Calculated properties

formula & space group & system & theory & remark & result & measured \\
\hline
RbAgIn$_{2}$Te$_{4}$ & C2/c & temperature: 300 & r²SCAN & - & phonon thermal conductivity κ$_{ph}$ in the direction where it is highest, from the Boltzmann equation with r2SCAN at 300 K 0.42 W m⁻¹ K⁻¹; κ$_{L}$ (avg., isotopically pure, 300 K, r2SCAN-BTE) 0.34 W m⁻¹ K⁻¹; 4ph scattering rate Γ$_{4ph}$ normalised by the total rate for heat-carrying modes at 300 K (BTE with r2SCAN force constants) 16.6 %; cutoff MFP giving half of the total lattice thermal conductivity at 300 K by the BTE with the r2SCAN meta-GGA 19.1 nm; κ$_{L}$ along a at 300 K (BTE, r2SCAN) 0.42 W m⁻¹ K⁻¹; phonon thermal conductivity along b at 300 K from r²SCAN Boltzmann transport calculations 0.37 W m⁻¹ K⁻¹ & - \\
1T-SiTe$_{2}$ & - & - & r²SCAN+rVV10 & - & calculated band gap 0.00 eV & - \\
Li2B4O7 & I41cd & temperature: 300 & r²SCAN & - & r2SCAN BTE lattice thermal conductivity along c at 300 K 2.24 W m⁻¹ K⁻¹ & - \\
K$_{2}$Sr$_{6}$Cd$_{7}$Ge$_{39}$(3$\bar{1}$$\bar{2}$1) slab & R3 & - & r²SCAN+rVV10 & may be polar & surface energy σ 0.81 J m⁻² & - \\
In$_{4}$SbTe$_{3}$ & Pm$\bar{3}$m & - & r²SCAN+rVV10, for the best-conducting or the mean polarisation & above a zero of ε1 at 1.38 eV that is too damped to count & lowest plasmon energy ħω_p (highest-conductivity or averaged polarization) 14.08 eV & - \\
thiospinel CoFe$_{2}$S$_{4}$ & - & - & r²SCAN & - & maximum local moment m$_{max}$ 3.42 μ_B; saturation magnetisation μ_0M_s 0.53 T; absolute spin polarisation at the Fermi level 33 % & - \\
Ba3CaMg5Bi6 & P31m & - & r²SCAN & - & total magnetic moment per atom 0.00 μ_B/atom & - \\
ordered CdTe$_{0.875}$Se$_{0.125}$ & F$\bar{4}$3m & - & r²SCAN+rVV10 & - & calculated density 5.75 g cm⁻³; energy relative to competing phases 7 meV per atom; cohesive energy (E$_{coh}$) 2.46 eV atom⁻¹ & - \\
PbBi3 & R-3m & - & r²SCAN+rVV10 & - & current spin polarization P (majority minus minority) 0.00 %; root-mean-square Fermi speed ⟨v_F²⟩^(1/2) 8.33 10⁵ m/s; minimum plasma frequency over all directions 4.77 eV; ρ × λ 17.2 10⁻¹⁶ Ω m²; ρ × λ (best axis) 14.0 10⁻¹⁶ Ω m²; resistivity times electron mean free path along the axis where the product is largest 19.4 10⁻¹⁶ Ω m² & - \\
SmInS3 & P21/m & - & HSE06+D3 & - & volume per atom 21.5 Å³/atom & - \\
Pr$_{2}$MgSn$_{4}$ & Pnma & wavelength: 633, thickness: 10 & PBEsol & - & spectrally averaged (400–700 nm) volume-normalised absorption of a small nanosphere in water 12.8 μm² per μm³; spectrally averaged (700–1350 nm) volume-normalised absorption of a small nanosphere in water 4.1 μm² per μm³; average interband ε$_{2}$ from 800 to 2500 nm 48.2 & - \\
ZnIn3AsS4 & P1 & - & r²SCAN+rVV10 & without LO-TO splitting & top zone-centre optical mode 325 cm-1 & - \\
Zn4Sn2SeS3Cl8 & P2/c & - & r²SCAN+rVV10 & - & total magnetic moment per atom 0.00 μ_B/atom & - \\
Y$_{2}$Zr$_{2}$O$_{7}$ & P$\bar{1}$ & - & r²SCAN & - & total magnetic moment per atom 0.00 μ_B/atom & - \\
FeAs$_{2}$ & Pnnm & - & r²SCAN & - & volume per atom 15.0 Å³/atom & volume 15.24 Å³/atom (diffraction) \\
Sc$_{3}$TiRh$_{4}$AsTe$_{3}$ & P$\bar{4}$2m & - & r²SCAN & - & calculated band gap 0.84 eV & - \\